DFT results

- tetragonal O4PbSi in I-4: mBJ calculated band gap 3.7 eV
- rhombohedral BaCO3 in R3m, -1% biaxial strain parallel to (0001): WC volume 15 Å³/atom; vs experiment: unstrained BaCO3 (Pnma): volume = 15.22 Å³/atom (diffraction)
- tetragonal Al2Ru4TaTi in P4/mmm: r2SCAN meta-GGA resistivity from phonons at 300 K (in the basal plane) 21.35 μΩ cm, resistivity from phonons at 300 K (along c) 22.19 μΩ cm, electron-phonon coupling constant λ 0.286, electrons' mean free path at 300 K 7.093 nm
- orthorhombic Se2Si in C2221: r2SCAN+D4 lowest optical phonon at the zone centre (negative if imaginary) -31.06 cm⁻¹, mean electronic relative permittivity 6.015, long-wavelength refractive index (mean over directions) 2.453
- trigonal CuLi3Ni8 in P-3m1: PET-OMat-S (machine-learned potential) shear modulus (Hill average) 59.11 GPa, Young's modulus (Hill average) 153.2 GPa, elastic constant C11 257.0 GPa, elastic constant C12 88.39 GPa, elastic constant C13 52.33 GPa, elastic constant C33 233.3 GPa
- monoclinic AsIn3S2Se4 in Cm: MACE-MPA-0+D3(BJ) (machine-learned potential) energy of formation -0.5 eV/atom
- tetragonal AuInPd2 in P4/mmm: r2SCAN meta-GGA elastic constant C13 132.9 GPa, elastic constant C33 205.8 GPa, elastic constant C44 77.60 GPa, Poisson's ratio (Hill average) 0.335, longitudinal speed of sound in a polycrystal 4.224 km/s, transverse speed of sound in a polycrystal 2.105 km/s
- rock-salt OSr in Fm-3m, [111] axis strained uniaxially by -1.6%: GGA-PBEsol lowest optical phonon at the zone centre (negative if imaginary) 209.0 cm⁻¹, mean electronic relative permittivity 3.891, long-wavelength refractive index (mean over directions) 1.973, birefringence (extraordinary less ordinary index) -0.008; vs experiment: unstrained OSr (rock-salt, Fm-3m): electronic permittivity = 3.2, refractive index = 1.87 (at 589 nm)
- rhombohedral AsClSe in R3m: rev-vdW-DF2 (remark: without LO-TO splitting) top optical phonon 274 cm-1
- hexagonal ordered W0.5Mo0.5S2 in P-6m2, [11-20] axis strained uniaxially by -2%: GFN1-xTB (tight binding) (remark: doubtful: it relaxed to a cell whose proportions differ from the given one's by over 8%; without LO-TO splitting) top optical phonon 450 cm-1
- tetragonal Au4Rh5 in I4/mmm: PET-OMat-S (machine-learned potential) volume 16 Å³/atom
- cubic W in Pm-3n, [110] axis strained uniaxially by -0.5%: r2SCAN meta-GGA density 18.96 g/cm³, mean distance to the nearest neighbour 2.597 Å, shortest distance from W to its first shell of neighbours 2.524 Å, longest distance from W to its first shell of neighbours 3.099 Å, mean transverse strain 0.164 %; vs experiment: unstrained W (β (A15, Cr3Si type), Pm-3n): density = 19.1 g/cm³ (pycnometric)
- cubic Ca4F3H5 in P-43m: mBEEF hole mass (harmonic mean over directions) 1.777 m_e, energy of mixing from CaF2 and CaH2 in the Fm-3m structure 5.063 meV/atom
- trigonal AsGa3P2 in P3m1, -1.5% biaxial strain parallel to (0001): GFN1-xTB (tight binding) volume 22 Å³/atom
- tetragonal Gd2InOSc in P4/mmm: GGA-PBEsol (remark: not the ground state; doubtful) energy of formation -1.5 eV/atom
- rhombohedral CdHg4Te8Zn3 in R3m: HSE06 hybrid DFT calculated band gap 0.6 eV